Simulation summary

Formula & Symmetry & Case & Functional & Remark & Result & measured \\
\hline
tetragonal Ti2Cu3 & I4/mmm & under +2.25% shear between [001] and [100] & HISS & - & magnetic moment per atom 0.40 Bohr magnetons per atom & - \\
α-germanium monoselenide & - & +1.5% strain along the [010] axis, no transverse cell relaxation & DD-RSH-CAM & - & calculated energy gap 1.47 eV & unstrained GeSe (Pnma): band gap = 1.0 eV (single crystal, optical absorption) \\
orthorhombic Ag5Si & Amm2 & [100] axis strained uniaxially by +1% & PET-MAD-S 1.6 (machine-learned potential) & - & average volume per atom 17.0 Å3/atom & - \\
orthorhombic Ga5NPAs3 & Imm2 & - & DFT (LDA) & doubtful: the gap is so narrow that the bands may be crossed or inverted & calculated energy gap 0.05 eV & - \\
tetragonal BeMgO2 & I-42d & - & DFT-r2SCAN & - & average volume per atom 9.0 Å3/atom & - \\
orthorhombic IrIn2BiO8 & Cmmm & biaxial ε∥ = +0.8%, (001) plane & DFT-PBEsol & - & calculated energy gap 0.00 eV & - \\
triclinic C18H12AgS12 & P-1 & - & HSE06+D3(BJ) & - & calculated energy gap 0.00 eV & - \\
trigonal Nb2Ti3V4 & P-3m1 & - & DFT-HSE06 & - & enthalpy of formation 0.05 eV/atom & - \\
orthorhombic HfCoNiSi2 & Cccm & - & DFT-PBEsol & - & enthalpy of formation -0.83 eV/atom & - \\
orthorhombic FeMnNi3 & Imm2 & - & HSE03 & - & calculated energy gap 0.00 eV & - \\
trigonal V6TeSe & P3 & - & DFT-r2SCAN & - & electronic DOS in a window of about ±0.4 eV centered on the Fermi energy 0.599 states/eV per atom & - \\
tetragonal KAgC2 & P42/mmc & - & DFT-r2SCAN & - & enthalpy of formation 0.29 eV/atom & - \\
MgCN2 & R-3m & -1% biaxial strain in the (11-20) plane & DFT-r2SCAN & - & average volume per atom 10.7 Å3/atom & - \\
tetragonal Be2CdZnSe4 & I-42m & - & PET-OMat-S (machine-learned potential) & - & average volume per atom 21.7 Å3/atom & - \\
cubic Sr2ScAuO6 & Fm-3m & - & PBEsol0 & - & calculated Eg^dir 3.933 eV & - \\
orthorhombic hafnium disulphide (HfS2) & Pca21 & - & DFT-r2SCAN & - & enthalpy of formation -1.68 eV/atom & - \\